Computed values

Compound  Space group  measured  Method  Result
Rb2LuInF6  R3  -  DFT-HSE06  theoretical bandgap 5.05 eV
γ-Cu3Sn  Fm-3m  Cu3Sn (Cmcm): volume = 14.28 Å³/atom (293 K, diffraction)  DFT-r2SCAN  V/N 14.1 A^3/atom